Cs4Ru2OCl10 (Pbca, no. 61) | r2SCAN with spin–orbit coupling | r2SCAN+SOC band gap: 0.77 eV
CuAlBr2Cl2 (C2, no. 5) | r2SCAN with spin–orbit coupling | r2SCAN+SOC band gap: 3.04 eV; vs observed: CuAlBr2Cl2 (alloy, P-42c): optical gap = 4.39 eV (diffuse reflectance onset)
Sr2Pt(OH)8 (P21/c, no. 14) | r2SCAN with spin–orbit coupling | r2SCAN+SOC band gap: 3.07 eV
RbK2Au3As2 (R-3m, no. 166) | r2SCAN with spin–orbit coupling | r2SCAN+SOC band gap: 0.87 eV